| crystal | space group | system | theory | theoretical energy band gap [eV] | expt. |
|---|---|---|---|---|---|
| WRhPt(100) | I4mm | 5.5 Å thick film | DFT (r2SCAN) | 0.0 | - |
| Ga2AlAsTe2S | Cm | - | hybrid DFT (HSE06) | 2.1 | - |
| BaLa3(110) | P4/mmm | 10.5 Å thick film | r²SCAN+SOC | 0.0 | - |
| Al5P2Sb3(100) | Imm2 | 4.2 Å thick film | sX-LDA | 2.0 | - |
| TiIrGe | P-6m2 | - | HSEsol | 0.0 | TiIrGe (Pnma): band gap 0 eV (a metal, no gap) |
| CoPd4 | C2/m | - | PBEsol+DMFT | 0.0 | - |
| CaRuRhC2(100) | I-4m2 | 3.7 Å thick film | hybrid DFT (HSE06) | 0.0 | - |
| YTiGe | I4/mmm | - | hybrid DFT (HSE06) | 0.0 | - |
| Rb3LaCl6(010) | C2/m | 12.0 Å thick film | DFT (r2SCAN) | 4.8 | - |
| Rb2CaCl2I2(100) | I4/mmm | 10.6 Å thick film | hybrid DFT (HSE06) | 4.8 | - |
| Li4UO5 | I4/m | - | TASK | 2.6 | - |
| zinc tetracyanoborate | P-3m1 | - | HSE06+D3 | 7.4 | - |